Computed values

Within DFT (r2SCAN), Na₂MgCd (P6₃/mmc) (under uniaxial strain of +1.5% in the [11̄00] direction) is found to have an electronic density of states near the Fermi level (within about 0.2 eV) of 0.491 states/eV per atom. LiCu₂ (P6/mmm) was studied in DFT (PBE), where its electronic density of states near the Fermi level (within about 0.2 eV) equals 0.289 states/eV per atom and its average Fermi velocity equals 9.777 10⁵ m/s. Ba₂RuNbO₆ (P4/mmm) (+3% [110] uniaxial strain, lateral dimensions fixed) was studied in LAK, where its electronic density of states near the Fermi level (within about 0.2 eV) equals 0.216 states/eV per atom, its spin polarisation of the electronic states near the Fermi level equals -81.53 % and its largest on-site spin moment equals 0.834 μ_B. Ti₃HfCP₃ (R3m) (under uniaxial strain of -3% in the [0001] direction) was studied in DFT (PBE), where its electronic density of states near the Fermi level (within about 0.2 eV) equals 0.504 states/eV per atom, its energy relative to the unstrained structure equals 7.139 meV/atom and its σ_uniaxial (tensile > 0) equals -5.006 GPa. VW₄C₅ (P6̄m2) was studied in DFT (LDA), where its electronic density of states near the Fermi level (within about 0.2 eV) equals 0.318 states/eV per atom. TiSnTe₄ (P3m1) was studied in LAK, where its electronic density of states near the Fermi level (within about 0.2 eV) equals 0.402 states/eV per atom. Hf₃Zr₂N₅ (R3̄m) (+3% [010] uniaxial strain, lateral dimensions fixed) was studied in DFT (LDA), where its electronic density of states near the Fermi level (within about 0.2 eV) equals 0.302 states/eV per atom, its energy relative to the unstrained structure equals 15.90 meV/atom and its σ_uniaxial (tensile > 0) equals 14.26 GPa. Within DFT (PBEsol), HfTi₄N₅ (I4/m) (under uniaxial strain of -1.6% in the [100] direction) is found to have an electronic density of states near the Fermi level (within about 0.2 eV) of 0.412 states/eV per atom. Cu3Au-type TiPt₃ was studied in DFT (PBE) (remark: doubtful), where its electronic density of states near the Fermi level (within about 0.2 eV) equals 0.388 states/eV per atom and its average Fermi velocity equals 2.536 10⁵ m/s. Within RPBE, Pt₂NiCuAl₅ (P3m1) (under 1.5 GPa) is found to have an electronic density of states near the Fermi level (within about 0.2 eV) of 0.531 states/eV per atom. Within DFT (PBE), hcp Ta is found to have an electronic density of states near the Fermi level (within about 0.2 eV) of 1.220 states/eV per atom and an average Fermi velocity of 5.218 10⁵ m/s. Within DFT (r2SCAN), PbSi₂ (P3m1) is found to have an electronic density of states near the Fermi level (within about 0.2 eV) of 0.064 states/eV per atom. In₃Al₅ (P2/m) was studied in DFT (PBEsol) (remark: doubtful: the cells may differ in a second way, such as a distortion that only some of them made, so their differences needn't come from the stated change), where its electronic density of states near the Fermi level (within about 0.2 eV) equals 0.393 states/eV per atom. Within DFT (PBE), C54 TiSi₂ (Fddd) ((001) plane strained biaxially by +1.2%) is found to have an electronic density of states near the Fermi level (within about 0.2 eV) of 0.373 states/eV per atom, an energy relative to the unstrained structure of 3.926 meV/atom and an avg. in-plane stress (+ = tension) of 3.495 GPa. NbWMoSi₆ (Fmm2) ((001) plane strained biaxially by +2.4%) was studied in DFT (r2SCAN), where its electronic density of states near the Fermi level (within about 0.2 eV) equals 0.285 states/eV per atom and its avg. in-plane stress (+ = tension) equals 11.49 GPa. Within DFT (PBE), a sheet of MoReS4 (-1.6% biaxial strain in its plane) is found to have an electronic density of states near the Fermi level (within about 0.2 eV) of 0.504 states/eV per atom, an energy relative to the unstrained structure of 5.076 meV/atom and a mean in-plane 2D stress (positive = tensile) of -1.803 N/m. MnZnO₂ (Pmc2₁) was studied in PBE+U (remark: doubtful), where its electronic density of states near the Fermi level (within about 0.2 eV) equals 0.007 states/eV per atom. Within DFT (r2SCAN), Ti (Fm-3m) is found to have an electronic density of states near the Fermi level (within about 0.2 eV) of 1.572 states/eV per atom, an average Fermi velocity of 3.453 10⁵ m/s, a shear modulus (VRH average) of 39.80 GPa, a Young's modulus (Voigt–Reuss–Hill average) of 106.8 GPa, a c11 of 136.0 GPa and a c12 of 99.92 GPa. Experimentally, Ti (P63/mmc) has a shear modulus of 43.8 GPa (293 K, isotropic aggregate). Experimentally, Ti (hcp, P63/mmc) has a Young's modulus of 110 GPa. Within DFT (PBE), HfTiNb₂Si₄ (Pmmm) is found to have an electronic density of states near the Fermi level (within about 0.2 eV) of 0.538 states/eV per atom. Within DFT (PBE), bcc Fe (under 8 GPa) is found to have an electronic density of states near the Fermi level (within about 0.2 eV) of 0.928 states/eV per atom, an average Fermi velocity of 4.050 10⁵ m/s, a spin polarisation of the electronic states near the Fermi level of 47.87 %, a largest on-site spin moment of 2.241 μ_B, a Drude ħω_p (rms average over x, y and z) of 6.797 eV and a bulk resistivity × MFP, directional mean of 5.351 10⁻¹⁶ Ω m². Experiment gives Fe (Im-3m) at ambient pressure an ordered moment of 2.2 μB (for Fe, polarized neutron diffraction) and a plasma energy of 4.09 eV (Drude fit by eye to infrared optical constants). Within LAK, Hg₂BiCl (R3m) (under 1.5 GPa) is found to have an electronic density of states near the Fermi level (within about 0.2 eV) of 0.188 states/eV per atom. Ca₂P (R3̄m) (under biaxial strain of -1.5% in the (0001) plane, other dimensions fixed) was studied in LAK, where its electronic density of states near the Fermi level (within about 0.2 eV) equals 0.441 states/eV per atom and its average Fermi velocity equals 3.873 10⁵ m/s. Sr2NbSnO6 (P4/mmm) was studied in AM05, where its electronic density of states near the Fermi level (within about 0.2 eV) equals 0.406 states/eV per atom. Within DFT (LDA), NbSe₂ (R3̄m) is found to have an electronic density of states near the Fermi level (within about 0.2 eV) of 0.594 states/eV per atom and an average Fermi velocity of 4.741 10⁵ m/s. Within optB86b-vdW, Hf2Zr3N5 (R-3m) is found to have an electronic density of states near the Fermi level (within about 0.2 eV) of 0.340 states/eV per atom. HfNbAlC (P3̄m1) (under uniaxial strain of +1.5% in the [0001] direction) was studied in DFT (PBE), where its electronic density of states near the Fermi level (within about 0.2 eV) equals 0.337 states/eV per atom, its energy relative to the unstrained structure equals 2.474 meV/atom and its σ_uniaxial (tensile > 0) equals 3.302 GPa. L12 Fe₃Ga ((001) plane strained biaxially by +0.75%) was studied in DFT (PBE), where its electronic density of states near the Fermi level (within about 0.2 eV) equals 0.491 states/eV per atom, its average Fermi velocity equals 2.719 10⁵ m/s, its spin polarisation of the electronic states near the Fermi level equals -17.00 % and its largest on-site spin moment equals 2.372 μ_B. As measured, unstrained Fe3Ga (Fm-3m) has an ordered moment of 2.18 μB (for Fe, 298 K, site D). Within DFT (LDA), Al₂Co (I4/mmm) is found to have an electronic density of states near the Fermi level (within about 0.2 eV) of 0.481 states/eV per atom and an average Fermi velocity of 3.295 10⁵ m/s. Within DFT (PBE), Au₂In (Amm2) ((001) plane strained biaxially by -1.5%) is found to have an electronic density of states near the Fermi level (within about 0.2 eV) of 0.264 states/eV per atom and an avg. in-plane stress (+ = tension) of -1.459 GPa. TaNb₃Mo₂ (P3̄m1) (strained +2.25% in shear between [0001] and [11̄00]) was studied in DFT (PBE), where its electronic density of states near the Fermi level (within about 0.2 eV) equals 0.824 states/eV per atom. Within DFT (PBE), CoNiAl₅ (Cm) is found to have an electronic density of states near the Fermi level (within about 0.2 eV) of 0.516 states/eV per atom. Hf₂CoNi₃Si₄ (C222) was studied in DFT (PBEsol), where its electronic density of states near the Fermi level (within about 0.2 eV) equals 0.551 states/eV per atom, its spin polarisation of the electronic states near the Fermi level equals 3.86 % and its largest on-site spin moment equals 0.475 μ_B.